Simulation summary

We ran HISS on trigonal HfPt2Se5Te (P3m1) (under biaxial strain of -0.8% in the (0001) plane) and found that its computed band gap is 0.56 eV.
When tetragonal TaPt (P4/mmm) is calculated with r²SCAN, the D(E) averaged from about 0.2 eV below to about 0.2 eV above E_F is 0.501 states/eV per atom, the mean carrier speed at the Fermi energy is 6.917 10⁵ m/s, the directionally averaged bare plasma frequency is 6.563 eV, the ω_p (basal plane) is 6.729 eV, the unscreened plasma frequency along c is 6.220 eV and the direction-averaged resistivity scaling figure of merit (ρ_0λ) is 8.873 10⁻¹⁶ Ω m².
When tetragonal Sb4AlN5 (I-4m2) is calculated with r²SCAN, the atomic volume is 16.8 A^3/atom.
When orthorhombic Pt2Al (Cmc21) is calculated with HSE, the atomic volume is 15.1 A^3/atom.
When tetragonal Sc2AuAg (P4/mmm) is calculated with GGA-PBEsol, the enthalpy of formation is -0.57 eV/atom.
We ran HSE on tetragonal LaRhNiP2 (I-4m2) (remark: without LO-TO splitting) and found that its maximum zone-center phonon frequency (no LO-TO splitting) is 321 cm⁻¹.
Experimentally, Rb2SeCl6 (Fm-3m) has a volume of 27.59 Å³/atom (diffraction). When Rb2SeCl6 (Fm-3m) is calculated with GGA-PBEsol, the atomic volume is 27.6 A^3/atom.
We ran HSE on monoclinic Ba2P2O7 (C2/m) (constrained to the Sr2P2O7 lattice) and found that its computed band gap is 6.55 eV.
We ran r²SCAN on Ba2Ni3 (P-3m1) (remark: doubtful) and found that its D(E) averaged from about 0.2 eV below to about 0.2 eV above E_F is 0.900 states/eV per atom.
We ran MS-PBEl on tetragonal TiRh2Li (P4/mmm) and found that its computed band gap is 0.00 eV.
When monoclinic Ba2LaTaO6 (C2/m) is calculated with r²SCAN, the lowest q = 0 optical phonon frequency ν_opt (minus sign if imaginary) is 62.22 cm⁻¹, the one-third of the trace of the high-frequency dielectric tensor is 4.312 and the static refractive index n(0) averaged over directions is 2.077.
When trigonal BaSrCu2Si2 (P-3m1) is calculated with r²SCAN, the volumetric mass density is 4.739 g/cm³, the avg. NN distance r_NN is 2.721 Å, the lattice parameter a is 4.134 Å, the c is 9.664 Å and the mean bond length between the Sr site and its 12 nearest neighbours is 3.323 Å.
When MgTa2O6 (P42/mnm) is measured, the band gap is 4.28 eV (absorption edge in optical transmission). When tetragonal MgTa2O6 (P42/mnm) is calculated with HSE, the computed band gap is 4.44 eV.
In the lab, unstrained TaC (Fm-3m) shows a volume of 11.04 Å³/atom (diffraction). We ran GGA-PBEsol on rock-salt TaC (Fm-3m) (-1.6% biaxial strain in the (110) plane) and found that its atomic volume is 10.7 A^3/atom.
We ran r²SCAN on Li4Se3S (P3m1) and found that its atomic volume is 18.7 A^3/atom.
When tetragonal RePt8 (I4/mmm) is calculated with r²SCAN, the enthalpy of formation is -0.05 eV/atom.
When trigonal ScCu2GaO4 (P-3m1) is calculated with GGA-PBEsol, the atomic volume is 11.7 A^3/atom.
When tetragonal Ba2CaScSb2 (P-4m2) is calculated with r²SCAN (remark: doubtful: the average over energy may be far from the value at the Fermi level itself, and can even change the other way), the D(E) averaged from about 0.4 eV below to about 0.4 eV above E_F is 1.119 states/eV per atom.
We ran GGA-PBEsol on orthorhombic perovskite BiInO3 (Pna21) (under biaxial strain of +1% in the (010) plane) and found that its E_strain is 1.419 meV per atom and its ⟨σ_∥⟩ (tension positive) is 1.596 GPa.
When trigonal MgZn7S4Se4 (P3m1) is calculated with GGA-PBEsol, the average electron effective mass is 0.14 m0.
We ran SevenNet-l3i5 (machine-learned potential) on Hf2GeN (P63/mmc) (+2.4% biaxial strain in the (0001) plane, other dimensions held) (remark: without LO-TO splitting) and found that its maximum zone-center phonon frequency (no LO-TO splitting) is 387 cm⁻¹.
When triclinic Ca4TiN4 (P-1) is calculated with r2SCAN+rVV10, the enthalpy of formation is -1.41 eV/atom.
We ran GFN1-xTB (tight binding) on β-Si3N4 (P63/m) (uniaxial strain ε = +2% along [0001]) and found that its E_strain is 4.437 meV per atom and its σ_uniaxial (tensile > 0) is 6.226 GPa.
When hexagonal Zr4SnC2Se (P-6m2) is calculated with r²SCAN, the phonon-induced electrical resistivity parallel to the basal plane at room temperature is 21.57 micro-ohm cm, the electron-phonon coupling constant λ is 0.406 and the average distance an electron travels between collisions at room temperature is 7.231 nm.